Computed values

hexagonal Sr6CaH12Br2 (#174) | DFT-r2SCAN (remark: without LO-TO splitting) | ω_max(Γ) 1086 cm-1
tetragonal SiS2 (I-42d) | DFT-r2SCAN | r2SCAN-calculated ε_inf 4.85
cubic TbRhH2 (#225) | DFT-r2SCAN (remark: 4f moments left out; the magnetic order is undecided) | net magnetization 0.07 μB per atom
rhombohedral Ba2CdWO6 (#148) | a calculation of effective masses (r2SCAN on HSE06's structure, without spin-orbit coupling) | averaged hole mass from the r2SCAN meta-GGA 0.97 m_e | electron DOS mass 4.12 m_e | minimum directional electron effective mass 1.96 m_e | heaviest principal electron mass 2.05 m_e | energy separation to the next conduction band at the CBM 0.65 eV | m*_DOS,h 7.91 m_e
Li2Mg2S3 (Imm2) | DFT-r2SCAN | formation energy -1.55 eV per atom
Li2PdGa (F-43m), wavelength: 633, thickness: 10 | PBEsol, from the optical spectrum | plasma frequency of the Drude term 7.47 eV
NaSc4P4 (P4/nmm) | DFT-r2SCAN | average volume per atom 21.2 Å3/atom
fluorite-type lutetium dihydride | r2SCAN+rVV10, for the best-conducting or the mean polarisation | photon energy for an interband contribution of 1 to the imaginary permittivity (light polarized along the best-conducting direction or polarization-averaged) 2.40 eV | lowest plasmon energy ħω_p (highest-conductivity or averaged polarization) 1.83 eV
rocksalt tin selenide | HSE06+D3 | average volume per atom 25.7 Å3/atom [measured: volume = 27.27 Å³/atom (diffraction)]
Mg7CdTa4O18 (P3), gap: G0W0 | the Bethe-Salpeter equation (on r2SCAN's bands) | BSE binding energy of the lowest singlet exciton 0.712 eV | energy spacing from the lowest singlet exciton (S1) to the first nondark one 0.000 meV | exciton singlet–triplet splitting 173.3 meV
orthorhombic VNiB3 (#63) | DFT-r2SCAN | formation energy -0.57 eV per atom
Rb2Ni3Se4 (Fmmm) | r2SCAN+rVV10 | formation energy -0.75 eV per atom
orthorhombic CsLi2Cl3 (#44) | r2SCAN, of the electrons alone, at long wavelengths | refractive index n 1.589 | optical anisotropy Δn 0.007
KLuBeS3 (Cmcm) | r2SCAN+rVV10 | average volume per atom 22.1 Å3/atom
Cu2MgTe2 (P-3m1) | r2SCAN+rVV10 | formation energy -0.35 eV per atom
2H-tungsten diselenide | DFT-r2SCAN | electron DOS mass 1.95 m_e | minimum directional electron effective mass 0.58 m_e | heaviest principal electron mass 0.59 m_e | energy separation to the next conduction band at the CBM 0.65 eV | m*_DOS,h 0.93 m_e | minimum eigenvalue of the hole effective-mass tensor 0.89 m_e [measured: WSe2 (monolayer, P63/mmc): hole mass = 0.45 m_e (monolayer, temperature dependence of Shubnikov-de Haas oscillation amplitude)]